According to r2SCAN+rVV10, C16H6N4O4 (#4) has a volume of 10.4 Å³ per atom. In experiments on it, the volume is 10.83 Å³/atom (100 K, diffraction). At the DFT-r2SCAN level, Ca3Cu2Al4 (#12) shows a volume of 21.9 Å³ per atom. According to DFT-r2SCAN, TaV2WMo5 (#36) has a volume of 15.3 Å³ per atom. At the r2SCAN+rVV10 level, CaSnSb (P4/nmm) shows a volume of 30.7 Å³ per atom. At the r2SCAN+rVV10 level, Rb2GeS3 (#12) shows a volume of 29.9 Å³ per atom. Experiment gives it a volume of 30.40 Å³/atom (296 K, diffraction). According to DFT-r2SCAN, Mg7Al3 (#12) has a volume of 20.3 Å³ per atom. At the DFT-r2SCAN level, Hf2TiNi4As4 (#6) shows a volume of 15.4 Å³ per atom. At the DFT-r2SCAN level, Rb2PbHgO4 (#5) shows a volume of 19.7 Å³ per atom. At the DFT-r2SCAN level, PdTeS (#12) shows a volume of 22.6 Å³ per atom. At the DFT-r2SCAN level, NpAm2N4 (#55) shows a volume of 14.8 Å³ per atom. According to r2SCAN+U, CuCoPdO4 (Imma) has a volume of 10.3 Å³ per atom. According to DFT-r2SCAN, Y2NiGa7 (#99) has a volume of 18.1 Å³ per atom. At the r2SCAN+rVV10 level, K2LiPaTe4 (#10) shows a volume of 34.2 Å³ per atom. At the DFT-r2SCAN level, ScCuIn2 (#63) shows a volume of 19.7 Å³ per atom. At the r2SCAN+rVV10 level, C16H19NO2 (#4) shows a volume of 8.5 Å³ per atom. At the DFT-r2SCAN level, La2O2Se (#139) shows a volume of 20.7 Å³ per atom. Experiment gives La2O2Se (P-3m1) a volume of 20.44 Å³/atom (diffraction).